Calculated properties

At the DFT (r2SCAN) level, ZnInGaSe2S2 [C2] (remark: without LO-TO splitting) shows a maximum zone-center phonon frequency (no LO-TO splitting) of 336 cm-1.

According to DFT (r2SCAN), Cu₂Ca₃SrO₆ [Cm, no. 8] (remark: without LO-TO splitting) has a maximum zone-center phonon frequency (no LO-TO splitting) of 631 cm-1.

According to DFT (r2SCAN), W₂Sr₃O₉ [C2/c, no. 15] (remark: without LO-TO splitting) has a maximum zone-center phonon frequency (no LO-TO splitting) of 895 cm-1.

At the r2SCAN+rVV10 level, barium ditelluride (BaTe₂) [I4/mcm, no. 140] (remark: without LO-TO splitting) shows a maximum zone-center phonon frequency (no LO-TO splitting) of 181 cm-1.

At the r2SCAN+rVV10 level, AlInS₃ [Cmc2₁, no. 36] (remark: without LO-TO splitting) shows a maximum zone-center phonon frequency (no LO-TO splitting) of 403 cm-1.

At the r2SCAN+U level, Cr₂FeSeS₃ [Cm, no. 8] (remark: without LO-TO splitting) shows a maximum zone-center phonon frequency (no LO-TO splitting) of 363 cm-1.

At the DFT (r2SCAN) level, Si₇C [P4̄3m, no. 215] (remark: without LO-TO splitting) shows a maximum zone-center phonon frequency (no LO-TO splitting) of 591 cm-1.

According to r2SCAN+U, Ru₂MnBa₃O₉ [P3̄m1, no. 164] (remark: without LO-TO splitting) has a maximum zone-center phonon frequency (no LO-TO splitting) of 701 cm-1.

At the DFT (r2SCAN) level, K2Pt(NO2)4Br2 [P21/c] (remark: without LO-TO splitting) shows a maximum zone-center phonon frequency (no LO-TO splitting) of 1524 cm-1.

At the DFT (r2SCAN) level, Tb₂OSeF₂ [P6₃/m, no. 176] (remark: without LO-TO splitting) shows a maximum zone-center phonon frequency (no LO-TO splitting) of 546 cm-1.

According to DFT (r2SCAN), Al₂ZnSe₂S₂ [C2, no. 5] (remark: without LO-TO splitting) has a maximum zone-center phonon frequency (no LO-TO splitting) of 433 cm-1.

At the r2SCAN+rVV10 level, diantimony triselenide (Sb₂Se₃) [Fdd2, no. 43] (remark: has imaginary modes; without LO-TO splitting) shows a maximum zone-center phonon frequency (no LO-TO splitting) of 208 cm-1. When Sb2Se3 (Pnma) is measured, the highest zone-centre phonon is 213 cm⁻¹ (at 300 K, by Raman spectroscopy, on a single crystal).

At the DFT (r2SCAN) level, CdBaPF [P4/nmm, no. 129] (remark: without LO-TO splitting) shows a maximum zone-center phonon frequency (no LO-TO splitting) of 294 cm-1.

At the r2SCAN+rVV10 level, AgCN₄H₄ [P1̄, no. 2] (remark: without LO-TO splitting) shows a maximum zone-center phonon frequency (no LO-TO splitting) of 3468 cm-1.

At the r2SCAN+U level, Mn₂Sr₃O₆ [R3̄c, no. 167] (remark: without LO-TO splitting) shows a maximum zone-center phonon frequency (no LO-TO splitting) of 616 cm-1.

According to DFT (r2SCAN), YCuMgSe3 [P21/m] (remark: without LO-TO splitting) has a maximum zone-center phonon frequency (no LO-TO splitting) of 254 cm-1.

At the DFT (r2SCAN) level, KHoMo2O8 [Pbcn] (remark: without LO-TO splitting) shows a maximum zone-center phonon frequency (no LO-TO splitting) of 971 cm-1.

According to DFT (r2SCAN), AgSrSF [P4/nmm, no. 129] (remark: without LO-TO splitting) has a maximum zone-center phonon frequency (no LO-TO splitting) of 317 cm-1.

According to r2SCAN+rVV10, ordered Hg₀.₂₅Cd₀.₇₅Te [P4̄3m, no. 215] (remark: without LO-TO splitting) has a maximum zone-center phonon frequency (no LO-TO splitting) of 149 cm-1.

At the DFT (r2SCAN) level, In₄PdSr [Cmcm, no. 63] (remark: without LO-TO splitting) shows a maximum zone-center phonon frequency (no LO-TO splitting) of 179 cm-1.

At the PBEsol+U level, Mg₂EuSb₂ [P3̄m1, no. 164] (remark: without LO-TO splitting) shows a maximum zone-center phonon frequency (no LO-TO splitting) of 235 cm-1.

At the DFT (r2SCAN) level, sodium magnesium trifluoride (NaMgF₃) [Pnma, no. 62] (remark: without LO-TO splitting) shows a maximum zone-center phonon frequency (no LO-TO splitting) of 500 cm-1.

According to DFT (r2SCAN), CuY₃GeSe₇ [P6₃, no. 173] (remark: without LO-TO splitting) has a maximum zone-center phonon frequency (no LO-TO splitting) of 298 cm-1.

At the DFT (r2SCAN) level, WYN₃ [Pmc2₁, no. 26] (remark: without LO-TO splitting) shows a maximum zone-center phonon frequency (no LO-TO splitting) of 945 cm-1.